| Compound | Space group | Case | Theory | Result | measured |
|---|---|---|---|---|---|
| Ba2Cu2O3 | C2/m | - | r²SCAN | a-axis lattice constant 13.34 Å; cell length b 4.073 Å; c-axis length 5.583 Å; ρ_calc 5.054 g/cc; average nearest-neighbour interatomic distance 1.991 Å; conventional unit cell angle β 103.1 degrees | - |
| CsNaPbF6 | P312 | - | r²SCAN | theoretical VBM–CBM gap 4.52 eV | - |
| YInSe2 | R-3m | - | GGA-PBEsol | lowest Γ-point phonon frequency excluding acoustic modes (imaginary reported as negative) 52.40 cm^-1 | - |
| Rb2Ga2SeTe3 | C2 | - | r²SCAN | mean distance between the rubidium site and the 4 closest atoms 3.589 Å | - |
| TiVSi | P4/nmm | - | PET-OMat-S (machine-learned potential) | atomic volume 14.6 A^3/atom | - |
| PdAuIn | Imma | - | r²SCAN | Debye temperature derived from elastic moduli 229.8 K | - |
| InAlS3 | R3c | under uniaxial strain of -4.5% in the [0001] direction | r²SCAN | atomic volume 19.1 A^3/atom | - |
| Ca4MgTe5 | Immm | - | SevenNet-l3i5+D3(BJ) (machine-learned potential) | atomic volume 30.0 A^3/atom | - |
| LuInOSe2 | P4/nmm | - | HSE | electron effective mass 0.18 m₀ | - |
| HgCd2Sn2Te5 | Imm2 | - | HISS | theoretical VBM–CBM gap 0.00 eV | - |
| cadmium metaarsenate | P-31m | - | DFT-LDA | atomic volume 10.8 A^3/atom | volume = 10.91 Å³/atom (293 K, diffraction) |
| Hf2CuAl | Amm2 | - | PET-OMAD-S (machine-learned potential) | atomic volume 17.6 A^3/atom | - |
| RbK2Cl3 | P-3m1 | - | GW (G₀W₀@HSE06) | theoretical VBM–CBM gap 8.37 eV | - |
| Zr2MoPt | Fm-3m | - | r²SCAN | atomic volume 18.3 A^3/atom | - |
| Ruddlesden-Popper barium orthostannate | I4/mmm | - | GGA-PBEsol | atomic volume 16.2 A^3/atom | volume = 16.17 Å³/atom (diffraction) |
| 2H-SnS2 | P-3m1 | -0.8% biaxial strain in the (10-10) plane | CHGNet 0.3.0+D3(BJ) (machine-learned potential) | strain energy 0.485 meV per atom; mean biaxial stress (tension positive) -0.405 GPa | - |
| SbCl2Br | P1 | - | TASK | theoretical direct band gap 3.066 eV | - |
| LaScZn2 | Fm-3m | - | GGA-PBEsol | lowest Γ-point phonon frequency excluding acoustic modes (imaginary reported as negative) 99.58 cm^-1; electron-phonon mass enhancement parameter λ 1.117; electron mean free path λ (300 K) 1.732 nm | - |
| Fe2AlSi | P4/mmm | - | r²SCAN | atomic volume 10.8 A^3/atom | - |
| InGaSTe | P-3m1 | (0001) plane strained biaxially by -1.5% | rVV10 | atomic volume 28.8 A^3/atom | - |
| W5Fe | P4/mmm | - | TM | atomic volume 15.1 A^3/atom | - |
| BaPd2Sn2 | C2/m | - | DFT-LDA | average DOS within approximately ±0.2 eV of the Fermi level 0.560 states/eV per atom | - |
| CuHf2Sb3 | P-4m2 | - | r2SCAN-L | average DOS within approximately ±0.2 eV of the Fermi level 0.501 states/eV per atom | - |
| K4Li4SeS3 | I4mm | - | PET-OMAD-S (machine-learned potential) | Hill shear modulus 17.28 GPa; Young's modulus E in the Hill approximation 42.98 GPa; maximum phonon frequency at Γ (simulation cell) 405.4 cm^-1; formation energy referenced to the P4/nmm phases of KLiSe and KLiS 3.639 meV per atom; VRH Poisson's ratio 0.244; longitudinal wave velocity of the polycrystalline aggregate 4.718 km/s | - |